{"formula": "GeP", "sg": "Cmc21", "xc": "HSE06", "calculated lowest direct bandgap [eV]": 1.75, "calculated E_gap with SO coupling [eV]": 1.40, "measured": "GeP (C2/m): band gap = 0.9 eV"}
{"formula": "La6C2NS3", "sg": "C2/m", "xc": "r2SCAN", "unscreened Drude plasma energy [eV]": 2.88, "energy of the lowest plasmon mode [eV]": 0.89, "width Δ(ħω) of the transparency band above the plasmon [eV]": 0.04, "percentage of solar radiation absorbed by an opaque slab [%]": 72, "light transmittance τ_v of a 10 nm layer [%]": 66, "hyperbolic spectral bandwidth Δ(ħω) [eV]": 0.00}
{"formula": "PdS2", "sg": "Pnnm", "xc": "HSE06", "calculated band gap E_g [eV]": 0.00, "measured": "PdS2 (Pbca): band gap = 0.7 eV"}
{"formula": "VWMo", "sg": "Amm2", "xc": "r2SCAN", "C_abs/V of a small sphere in water (400–700 nm) [μm²/μm³]": 11, "C_abs/V of a small sphere in water (700–1350 nm) [μm²/μm³]": 3.9}
{"formula": "Ga8Al", "sg": "I4/mmm", "xc": "r2SCAN", "ε′(633 nm)": -51, "imaginary relative permittivity (2nk) at 633 nm": 20}
{"formula": "SrTi2Ir2", "sg": "I4/mmm", "xc": "r2SCAN", "unscreened Drude plasma energy [eV]": 2.89, "energy of the lowest plasmon mode [eV]": 11.44, "percentage of solar radiation absorbed by an opaque slab [%]": 51, "light transmittance τ_v of a 10 nm layer [%]": 28, "hyperbolic spectral bandwidth Δ(ħω) [eV]": 0.00, "average interband contribution to Im(ε) in the 800–2500 nm range": 22}
{"formula": "Ti2CoPt2CuAl2", "sg": "P-4m2", "xc": "r2SCAN", "net magnetic moment μ [μ_B/atom]": 0.00}
{"formula": "RbHgZnF6", "sg": "C2/m", "xc": "r2SCAN", "density of states at the Fermi level [per eV per atom]": 0.27}